Computed values

Li5Cu2O7(O2)3 in P1 by GGA-PBE -> energy of formation -0.81 eV/atom
PbHfO3 in R3c by r²SCAN+rVV10 -> volume 14.0 Å³/atom; vs lab value: PbHfO3 (Pbam): volume = 14.12 Å³/atom (diffraction)
CsInF3 in Fm-3m by r²SCAN -> volume 20.7 Å³/atom
CuC4N3 in C2/m by r²SCAN+rVV10 -> density 2.41 g/cm³, energy above competing phases 518 meV/atom, cohesive energy 5.67 eV/atom
orthorhombic HCl by r²SCAN+rVV10 -> lattice energy 29.1 kJ/mol
Hf3BiN in Pm-3m by GGA-PBE -> energy of formation -0.44 eV/atom
Rb2CoF4 in I4/mmm by r²SCAN+rVV10 -> largest atomic moment 2.58 μB, magnetisation 0.00 T
EuSi(PO4)2 in P-3 by the Hubbard-I limit (on PBEsol, with multiplets scaled to measurement) -> f ion's valence in the Hubbard-I limit 2